When tetrahedrite Cu<sub>12</sub>Sb<sub>4</sub>S<sub>13</sub> is calculated with vdW-DF-cx, the formation energy per atom is -0.25 eV atom⁻¹. In experiments on it, the formation enthalpy is -929 kJ/mol (at 298 K, by electromotive force measurements).
When Er3Al5O12 (space group Ia-3d) is calculated with LAK, the compressional wave velocity v<sub>p</sub> is 7.39 km s⁻¹, the shear wave velocity is 4.28 km s⁻¹ and the T<sub>Debye</sub> is 640 K. Experimentally, it has a Debye temperature of 630 K.
When α-indium(I) chloride is calculated with HSE06 hybrid DFT, the a is 12.569 Å. Measurements on it find a = 12.368 Å (cubic).
When karrooite (magnesium dititanate) is calculated with r2SCAN0, the effective isotropic shear modulus μ is 86.7 GPa, the Young's modulus (isotropic average) is 226 GPa, the polycrystalline Poisson's ratio ν is 0.304, the elastic tensor component C<sub>11</sub> is 358 GPa, the elastic tensor component C<sub>12</sub> is 168 GPa and the elastic tensor component C<sub>13</sub> is 121 GPa. Experimentally, it has a Young's modulus of 250 GPa (298 K).
We ran rVV10 on bowieite (rhodium(III) sulfide) and found that its a is 8.638 Å, its unit cell dimension b is 6.101 Å and its c is 6.252 Å. As measured, it has a = 8.462, b = 5.985, c = 6.138 Å (diffraction, on the paper's own axes).
We ran BEEF-vdW on chalcopyrite CdSiAs2 (space group I-42d) and found that its formation energy per atom is -0.11 eV atom⁻¹. When it is measured, the formation enthalpy is -74.5 kJ/mol.
We ran DFT-LDA on Bi2ZnB2O7 (space group Pba2) and found that its a is 10.668 Å, its unit cell dimension b is 10.816 Å and its c is 4.846 Å. Measurements on it find a = 10.823, b = 11.016, c = 4.884 Å (293 K, diffraction, on the paper's own axes).
We ran PBE+D3 on NaYTe<sub>4</sub>O<sub>10</sub> (space group P4<sub>2</sub>/nbc) and found that its formation energy per atom is -1.59 eV atom⁻¹.
We ran rVV10 on alpha-quartz-type GaAsO4 (space group P3121) and found that its effective isotropic shear modulus μ is 19.9 GPa, its Young's modulus (isotropic average) is 50.7 GPa, its polycrystalline Poisson's ratio ν is 0.277, its elastic tensor component C<sub>11</sub> is 53.3 GPa, its elastic tensor component C<sub>12</sub> is 23.8 GPa and its elastic tensor component C<sub>13</sub> is 25.5 GPa. Experimentally, it has a C11 of 59.3 GPa (by Brillouin spectroscopy, on a single crystal) and a C12 of 21.1 GPa (single crystal, Brillouin spectroscopy).
When calcium metavanadate (CaV<sub>2</sub>O<sub>6</sub>) (space group C2/m) (using the r2SCAN-rVV10 relaxed structure) is calculated with r2SCAN meta-GGA, the electronic part of the relative permittivity (ε<sub>el</sub>) is 3.93.
When yttrium nickel borocarbide (YNi<sub>2</sub>B<sub>2</sub>C) (space group I4/mmm) is calculated with DFT-LDA, the magnetic moment is 0.00 μ_B/atom.
We ran r2SCAN+D4 on graphite (carbon) (space group P6<sub>3</sub>/mmc) and found that its atomic volume is 8.8 Å^3/atom. In experiments on it, the volume is 8.82 Å³/atom (diffraction).